First-principles data

Formula  Space group  Method  Result  measured
cubic perovskite O3PbV  -  r2SCAN  volume per atom 11.6 Å³/atom  O3PbV (P4mm): volume = 13.53 Å³/atom (300 K, diffraction)
K2TiBr6 (potassium hexabromotitanate)  P21/c  PBE  volume per atom 34.7 Å³/atom  -
B2HMo2Ni  P4/mbm  r2SCAN  heat of formation -0.30 eV atom⁻¹  -
O3-NaCrO2  R-3m  r²SCAN+U+rVV10  calculated Eg 3.39 eV  -
F6MnPd  Fm-3m  PBE  volume per atom 15.7 Å³/atom  -
NiSiTh  I41md  BEEF-vdW  crystal density 8.99 g/cm3; DOS at the Fermi level 0.94 per eV per atom  -
(H3O)Mg(SO3F)3  R3  r²SCAN+rVV10  crystal density 2.14 g/cm3; cohesive energy Ec 4.15 eV atom⁻¹  -
C14Nb3Te6  P-6  r²SCAN+rVV10  heat of formation -0.20 eV atom⁻¹  -
Co2Re  Fd-3m  r2SCAN  crystal density 14.20 g/cm3; cohesive energy Ec 5.59 eV atom⁻¹; DOS at the Fermi level 0.707 per eV per atom  -
Li3Mg8Si4  Pm-3m  r2SCAN  magnetic moment per atom 0.00 μB per atom  -
Bi2CoMnO6  R3  r²SCAN+U  highest magnetic moment on any atom 2.77 Bohr magnetons; magnetisation μ0M 0.58 T; energy of the lowest non-ferromagnetic order relative to the ferromagnetic state 18 meV per magnetic atom  -
LiMgCl3  Cmc21  PBE  heat of formation -1.85 eV atom⁻¹  -